Simulation summary

PBEsol predicts that InAl2P3 (Cm) has a calculated band gap of 1.7 eV.

GW (G0W0@PBE) gives cubic BP a calculated band gap of 1.9 eV. As measured, it has a band gap of 2.0 eV (298 K).

PBEsol gives In2Al4NSb5 (P3m1, No. 156) (P = 4.5 GPa) a calculated band gap of 0.0 eV.

PBE predicts that BaSrHfNbO6 (P42/mmc, No. 131) has a calculated band gap of 0.0 eV.

optB88-vdW gives CoNiCu (Fmm2) a calculated band gap of 0.0 eV.

PBEsol gives K2BiSbTe4 (C2/m, No. 12) (with the lattice vectors of Tl2BiSbTe4) a calculated band gap of 0.8 eV.

PBE predicts that ordered Cd0.5Zn0.5Te (P3m1, No. 156) ((0001) in-plane biaxial strain of +0.8%) has a calculated band gap of 0.6 eV.

GLLB-SC gives PbSb2O6-type SrSb2O6 a calculated band gap of 5.5 eV. Measurements on it find a band gap of 5.0 eV (powder, optical).

PBE gives PbCl2-type BaCl2 ((100) in-plane biaxial strain of +0.75%) a calculated band gap of 5.1 eV.

PBEsol predicts that the Ta-Ti-Al compound TaTiAl2 (I4/mmm, No. 139) has a calculated band gap of 0.0 eV.

HSE06 predicts that Pb2ZrTiO6 (lead zirconium titanium oxide) (P4mm, No. 99) has a calculated band gap of 3.7 eV.

HSE06@PBE predicts that InAl5N6 (indium aluminum nitride) (P3m1, No. 156) (+5.4% shear, axes [0001] and [11-20]) has a calculated band gap of 2.6 eV.

PBEsol gives cubic CsGeBr3 (Pm-3m) a calculated band gap of 0.4 eV.

PBEsol predicts that the Ru-Ir compound Ru3Ir (Pmm2, No. 25) ((001) in-plane biaxial strain of +3%) has a calculated band gap of 0.0 eV.

SCAN gives the Au-Ga-Al compound AuGaAl (F-43m, No. 216) a calculated band gap of 0.0 eV.

PBE predicts that PtIrAlAs (platinum iridium aluminum arsenide) (Pmn21, No. 31) (with the lattice vectors of PtNiAlAs) has a calculated band gap of 0.0 eV.

PW91 predicts that VSi5C6 (P-4m2) (at 5 GPa) has a calculated band gap of 0.0 eV.

HSEsol predicts that an atomically thin sheet of HfS3 (hafnium sulfide) (with the lattice vectors of TiS3) (remark: doubtful: the step to a band edge, which was taken from another method's bands, may not hold here) has a calculated band gap of 1.1 eV.

PBEsol predicts that Al2AsSb (Ima2) has a calculated band gap of 0.5 eV.

PBEsol predicts that Ni2InSb (nickel indium antimonide) (P21, No. 4) (P = 12 GPa) has a calculated band gap of 0.0 eV.

PBE0 predicts that SiSe2 (P3121, No. 152) ((0001)-plane biaxial strain: +1%, cell clamped out of plane) has a calculated band gap of 3.1 eV. Experiment gives unstrained SiSe2 (phase not stated) a band gap of 2.4 eV.

PBEsol0 gives Bi2InGaO6 (bismuth indium gallium oxide) (P-6m2, No. 187) a calculated band gap of 3.0 eV.

HSEsol gives Pb2HfRuO6 (P4/mmm) a calculated band gap of 0.0 eV.

LDA (VWN) predicts that Fe2MnPt3Ni2 (Cmmm) has a calculated band gap of 0.0 eV.